Calculated properties

At the PBEsol level, the (100) surface of Na2CdSnS4 (I-4) (9.7 Å film) shows a surface energy σ of 0.4 J/m2.

According to LDA, Sc4AsS4 (I4/m) has an electronic density of states near the Fermi level (within about 0.4 eV) of 0.311 states/eV per atom.

According to PBEsol, the point defect Pt_Pd (next to 4 Hf and 8 Pd) in HfMnPd6 (#123) (1 in 24) has an energy of substitution of -0.3 eV.

According to TM, the (110) surface of HfTi2V2N5 (I4/mmm) (8.5 Å film) has an electronic density of states near the Fermi level (within about 0.2 eV) of 0.540 states/eV per atom.

At the PET-MAD-S 1.6 (machine-learned potential) level, Cs2ThI6 (#225) shows a GH of 6.47 GPa, a Young's modulus E in the Hill approximation of 15.74 GPa, a second-order elastic constant C11 of 18.07 GPa, a second-order elastic constant C12 of 4.90 GPa, a second-order elastic constant C44 of 6.39 GPa and a polycrystalline Poisson's ratio ν (Hill average) of 0.217.

According to optB88-vdW, the (100) surface of Ba2Mg6In (C2/m) (15.9 Å film) has an E_vac − EF of 2.7 eV.

According to optB88-vdW, the point defect V_P^0 (next to 6 Ti) in ZrTi3Sb2P2 (#156) (32-atom cell) has an electronic density of states near the Fermi level (within about 0.4 eV) of 0.591 states/eV per atom.

According to PBEsol, a (11-20)-oriented surface of NiAs-type TiSe (#194) (5.0 Å film) has an electronic density of states near the Fermi level (within about 0.2 eV) of 0.963 states/eV per atom.

According to PBEsol, the point defect V_N^0 (site 6 of 6) in Sc3In2AlN6 (#6) (48-atom cell, from the pure elements) (remark: doubtful: it relaxed to a cell whose proportions differ from the given one's by over 8%) has an energy of formation of 1.9 eV.

At the r2SCAN level, a (001)-oriented surface of ScNiAl2 (#63) (10.0 Å film) shows an E_vac − EF of 4.0 eV.

According to PBEsol, Fe5Pt3Pd2 (#123) has a formation energy of -0.1 eV atom⁻¹.

According to r2SCAN, the point defect As_Si in Pd2Si (#225) (1 in 8) has an energy of substitution of 1.0 eV.

According to LDA, the point defect V_Mo^0 in Zr2MoGe6 (#21) (36-atom cell) has an electronic density of states near the Fermi level (within about 0.4 eV) of 0.384 states/eV per atom.

According to r2SCANh, wurtzite CdSe (P63mc) has a calculated max. energy gap near EF of 1.674 eV and a calculated energy gap between occupied and unoccupied states of 1.674 eV. In experiments on it, the band gap is 1.75 eV (wurtzite, 298 K).

According to MACE-MPA-0 (machine-learned potential), face-centered cubic Pt has a V/N of 16 Å3/atom. In the lab, Pt (Fm-3m) shows a volume of 15.08 Å³/atom (diffraction).

At the r2SCAN level, the point defect Sn_Sb (site 2 of 3) in Ba2PdCu3Sb4 (#21) (1 in 12) (remark: doubtful) shows an energy of substitution of 0.2 eV.

At the HSE06 level, the point defect V_Ag^0 in Ta2AgAl3 (#194) (36-atom cell, from the pure elements) (remark: doubtful: it includes the strain energy of another functional's geometry) shows an energy of formation of 0.6 eV.

At the r2SCAN level, the point defect Ga_i^0 in Ga6Al2N5P3 (#8) (32-atom cell, from the pure elements) shows an energy of formation of 4.7 eV.

At the EAM (force field) level, CoNiCu (P4/nmm) shows a frequency of the lowest Γ-point optical mode (negative values denote imaginary frequencies) of 97.81 cm⁻¹.

At the PBEsol level, a (110)-oriented surface of Ru2Pt2NiAl5 (#123) (6.4 Å film) shows a surface energy σ of 1.8 J/m2.

At the PBEsol level, Ba2OsRhO6 (R-3) shows a formation energy of -1.8 eV atom⁻¹.

At the HISS level, the (110) surface of Rb2NaCrF6 (Fm-3m) (5.9 Å film) shows an electron affinity of 1.6 eV.

According to HSEsol, a (10-10)-oriented surface of Al3PAs2 (#186) (10.3 Å film) has a calculated direct band gap of 2.322 eV.

According to r2SCAN+D3(BJ)+SOC, a (100)-oriented surface of Zr4RhGa (#97) (6.6 Å film) (remark: doubtful: it includes the strain energy of another functional's geometry) has a surface energy σ of 2.2 J/m2.